DFT results

RbNa₅S₆ in Amm2 | PET-MAD-S 1.6 (machine-learned potential) (remark: without LO-TO splitting) | top zone-centre optical mode 495 cm-1
Li₄AgF₅ in I4/mmm | DFT-PBEsol (remark: without LO-TO splitting) | top zone-centre optical mode 613 cm-1
double perovskite MgPb₂TeO₆ in Fm-3m | DFT-r2SCAN (remark: without LO-TO splitting) | top zone-centre optical mode 770 cm-1; vs observed: highest zone-centre phonon = 761 cm⁻¹ (powder, Raman)
MoSeTe in R3m, +3% shear strain between [1-100] and [0001] | PBE+D3(BJ) (remark: without LO-TO splitting) | top zone-centre optical mode 318 cm-1
Co3Ni2Si10 in R-3m | PET-OMat-S (machine-learned potential) (remark: without LO-TO splitting) | top zone-centre optical mode 382 cm-1
ordered W₀.₅Mo₀.₅STe in P-6m2, under an applied pressure of 6 GPa | r2SCAN+rVV10 (remark: without LO-TO splitting) | top zone-centre optical mode 421 cm-1
LiGaIr₄O₈ in F-43m | MACE-MPA-0 (machine-learned potential) (remark: without LO-TO splitting) | top zone-centre optical mode 456 cm-1
type-VIII clathrate Si, +3.6% strain along the [001] axis, no transverse cell relaxation | DFT-PBE (remark: without LO-TO splitting) | top zone-centre optical mode 486 cm-1; vs observed: unstrained Si (Fd-3m): highest zone-centre phonon = 523 cm⁻¹ (298 K, Raman scattering)
gray As, +2.4% strain along the [1-100] axis, no transverse cell relaxation | SevenNet-l3i5+D3(BJ) (machine-learned potential) (remark: without LO-TO splitting) | top zone-centre optical mode 238 cm-1; vs observed: unstrained As (R-3m): highest zone-centre phonon = 257 cm⁻¹ (A1g mode, crystalline arsenic, Raman)
CoCl₂, 2D form, +0.75% uniaxial strain along the shortest lattice vector | SevenNet-0 (machine-learned potential) (remark: without LO-TO splitting) | top zone-centre optical mode 226 cm-1
hexagonal GaN, -1.5% isotropic strain within the (0001) plane | DFT-PBEsol (remark: without LO-TO splitting) | top zone-centre optical mode 691 cm-1; vs observed: unstrained GaN (P63mc): highest zone-centre phonon = 692 cm⁻¹ (300 K, inelastic x-ray scattering)
GeC in P3m1 | DFT-PBEsol (remark: without LO-TO splitting) | top zone-centre optical mode 775 cm-1
ordered Sn₀.₅Ge₀.₂₅Si₀.₂₅ in P-4m2, -0.5% isotropic strain within the (001) plane | MACE-MPA-0 (machine-learned potential) (remark: without LO-TO splitting) | top zone-centre optical mode 297 cm-1
orthorhombic NaH₂N, +4.5% strain along the [001] axis, no transverse cell relaxation | DFT-PBEsol (remark: without LO-TO splitting) | top zone-centre optical mode 3352 cm-1; vs observed: unstrained NaH2N (Fddd): highest zone-centre phonon = 3261 cm⁻¹ (powder, 295 K, Raman spectroscopy)
RbLi₄La in P6/mmm | DFT (LDA) (remark: without LO-TO splitting) | top zone-centre optical mode 313 cm-1
w-InN, -2.25% equibiaxial strain in (0001), other strain components zero | PET-OMat-S+D3(BJ) (machine-learned potential) (remark: without LO-TO splitting) | top zone-centre optical mode 590 cm-1; vs observed: InN (F-43m): highest zone-centre phonon = 457 cm⁻¹ (film, Raman scattering)
Co2GeSi in P21, +2.4% uniaxial strain along [001], other dimensions held | PET-MAD-S 1.6+D3(BJ) (machine-learned potential) (remark: without LO-TO splitting) | top zone-centre optical mode 419 cm-1
TiO₂-II in Pbcn | GFN1-xTB (tight binding) (remark: without LO-TO splitting) | top zone-centre optical mode 706 cm-1; vs observed: TiO2 (rutile, P42/mnm): highest zone-centre phonon = 826 cm⁻¹ (single crystal, B2g mode)
hexagonal close-packed Al, under +4.5% shear between [1-100] and [11-20] | PET-OMAD-S (machine-learned potential) (remark: without LO-TO splitting) | top zone-centre optical mode 319 cm-1
LiBiO₂ in R-3m | SevenNet-0 (machine-learned potential) (remark: without LO-TO splitting) | top zone-centre optical mode 409 cm-1
ordered AlAs₀.₅Sb₀.₅ in P-4m2, uniaxial strain ε = +2% along [110] | DFT-PBEsol (remark: without LO-TO splitting) | top zone-centre optical mode 352 cm-1
rutile SnO2 in P42/mnm | DFT-PBE (remark: without LO-TO splitting) | top zone-centre optical mode 706 cm-1; vs observed: highest zone-centre phonon = 779.5 cm⁻¹ (rutile, powder, 80 K, Raman spectroscopy)
B2 YMg in Pm-3m | PET-MAD-S 1.6 (machine-learned potential) (remark: without LO-TO splitting) | top zone-centre optical mode 228 cm-1
TiRe in Cmmm | PET-OMat-S (machine-learned potential) (remark: without LO-TO splitting) | top zone-centre optical mode 254 cm-1
Mn3Ir in P63/mmc | PET-OMAD-S (machine-learned potential) (remark: without LO-TO splitting) | top zone-centre optical mode 282 cm-1
ordered Mg₀.₅Zn₀.₅O in Pmn2₁, under an applied pressure of 10 GPa | DFT-PBEsol (remark: without LO-TO splitting) | top zone-centre optical mode 611 cm-1
Ba₂SrSn₃O₉ in Cmmm | MACE-MPA-0 (machine-learned potential) (remark: without LO-TO splitting) | top zone-centre optical mode 695 cm-1
wurtzite InAs in P63mc, -1% biaxial strain in the (0001) plane | DFT-PBEsol (remark: without LO-TO splitting) | top zone-centre optical mode 215 cm-1; vs observed: InAs (P63mc): highest zone-centre phonon = 217.2 cm⁻¹ (nanostructure, 78 K, Raman scattering)
CrMoC in I-4m2 | PET-OMat-S (machine-learned potential) (remark: without LO-TO splitting) | top zone-centre optical mode 782 cm-1
Al₂GeSiO₇ in Cm | SevenNet-l3i5 (machine-learned potential) (remark: without LO-TO splitting) | top zone-centre optical mode 1079 cm-1
PbSnHf2O6 in P4/mmm | MACE-MPA-0 (machine-learned potential) (remark: without LO-TO splitting) | top zone-centre optical mode 747 cm-1
BaNb₂Ta₂O₁₁ in R-3m | PET-OMat-S+D3(BJ) (machine-learned potential) (remark: without LO-TO splitting) | top zone-centre optical mode 973 cm-1